Simulation summary

According to PET-OMat-S (machine-learned potential), Hf2N2Se (Immm) has an average volume per atom of 18 Å^3/atom. Experimentally, SrO2 (I4/mmm) has a volume of 13.76 Å³/atom (diffraction). At the r2SCAN+D3(BJ)-ATM level, SrO2 (Immm) shows an average volume per atom of 15 Å^3/atom. At the BEEF-vdW level, hexagonal KGaSn (No. 194) shows an average volume per atom of 36 Å^3/atom. According to PET-OMat-S (machine-learned potential), tetragonal ordered AlP0.75As0.25 (No. 121) has an average volume per atom of 22 Å^3/atom. According to PET-OMat-S (machine-learned potential), orthorhombic Ca4Au4Bi3As (No. 44) has an average volume per atom of 26 Å^3/atom. At the r2SCAN level, monoclinic Mg2Cd2STe3 (No. 8) shows an average volume per atom of 32 Å^3/atom. According to HSE06, tetragonal FeGa2Te4 (No. 111) (-1.2% uniaxial strain parallel to [001]) (remark: not the ground state) has an average volume per atom of 31 Å^3/atom. According to PET-MAD-S 1.6 (machine-learned potential), tetragonal Hf3Rh2Cu (No. 123) has an average volume per atom of 17 Å^3/atom. According to r2SCAN, TaNiPtZn (F222) has an average volume per atom of 14 Å^3/atom. According to r2SCAN+rVV10, tetragonal Mn3Co4Pb (No. 139) has an average volume per atom of 13 Å^3/atom. At the r2SCAN+rVV10 level, tetragonal YCuMnGe2 (No. 119) (-1.5% uniaxial strain parallel to [110]) shows an average volume per atom of 17 Å^3/atom. According to PET-OMat-S (machine-learned potential), Zn3Ga3Sb2AsS3 (Cm) has an average volume per atom of 24 Å^3/atom. At the r2SCAN level, tetragonal LaLu2Zn (No. 99) shows an average volume per atom of 28 Å^3/atom. At the HISS level, Li2HgSiSe4 (I-42m) shows an average volume per atom of 24 Å^3/atom. At the vdW-DF2 level, Ba2LaTaSe6 (R-3) shows an average volume per atom of 33 Å^3/atom. As measured, CuHf2Sb3 (P-4m2) has a volume of 22.03 Å³/atom (diffraction). At the HSE06 level, tetragonal CuHf2Sb3 (No. 115) shows an average volume per atom of 22 Å^3/atom.